{"formula": "RuB2-type OsB2", "observed": "Young's modulus = 410 GPa", "xc": "PBE0", "polycrystalline shear modulus G [GPa]": 183, "isotropic Young's modulus [GPa]": 466, "ν (polycrystalline)": 0.272, "elastic stiffness c11 [GPa]": 625, "elastic stiffness c12 [GPa]": 179, "elastic stiffness c13 [GPa]": 126}
{"formula": "rhombohedral B4C", "sg": "R-3m", "case": "r2SCAN-optimized structure", "observed": "band gap = 2.09 eV (optical measurements)", "xc": "evGW0", "calculated direct band gap [eV]": 2.82}
{"formula": "antifluorite Na2Te", "observed": "volume = 32.42 Å³/atom (diffraction)", "xc": "HSE", "average volume per atom [Å³/atom]": 32.1}
{"formula": "triclinic CuWO4", "observed": "volume = 11.10 Å³/atom (diffraction)", "xc": "BLYP", "average volume per atom [Å³/atom]": 12.9}
{"formula": "Ni2HfGa", "sg": "Fm-3m", "observed": "volume = 13.81 Å³/atom (diffraction)", "xc": "optB88-vdW", "average volume per atom [Å³/atom]": 14.0}
{"formula": "tetragonal BiOBr", "sg": "P4/nmm", "observed": "smallest direct gap = 3.0 eV (293 K, optical absorption)", "xc": "HSEsol", "calculated direct band gap [eV]": 3.39}
{"formula": "Co4Nb2O9", "sg": "P-3c1", "observed": "static permittivity = 11 (ceramic, at microwave frequency)", "xc": "r²SCAN+D4, with PBEsol+U's ε∞", "static dielectric constant": 20.7}
{"formula": "K2Mg(CO3)2", "sg": "R-3m", "xc": "BEEF-vdW", "elastic stiffness c33 [GPa]": 54.3, "elastic stiffness c44 [GPa]": 12.4, "elastic stiffness c66 [GPa]": 49.7}